First-principles data

r²SCAN run on AlV4S8 (F-43m) finished: site-resolved spin magnetic moment of V = 1.15 μ_B
r²SCAN run on α-P4S3 (Pnma) finished: average volume per atom = 27.0 A^3/atom; vs experiment: volume = 24.29 Å³/atom (diffraction)
GGA-PBE run on ThOS (P4/nmm) finished: calculated min. direct gap = 1.13 eV; vs experiment: band gap = 2.22 eV (single crystal, single-crystal optical absorption)
LDA run on Heusler Mn2VAl (Fm-3m) finished: lattice parameter a = 5.678 angstrom; vs experiment: a = 5.875 Å (L21)
revTPSS run on Ba₃Ho₂P₄S₁₆ (Pbcn) finished: lattice parameter a = 19.185 angstrom, length of lattice vector b = 10.326 angstrom, length of lattice vector c = 12.652 angstrom; vs experiment: a = 19.088, b = 10.248, c = 12.565 Å (293 K, diffraction, on the paper's own axes)
r²SCAN run on Li₂SO₄·H₂O (P2₁) finished: enthalpy of formation = -1.75 eV/atom; vs experiment: formation enthalpy = -411.57 kcal/mol for Li2SO4(H2O) (298 K)
r2SCAN0 run on beta-SrCN2 (R-3m), on the r2SCAN structure finished: calculated min. direct gap = 6.22 eV
rev-vdW-DF2 run on Bi2Ge3O9 (P63/m) finished: C33 = 77.2 GPa, C44 = 26.9 GPa, C66 = 41.9 GPa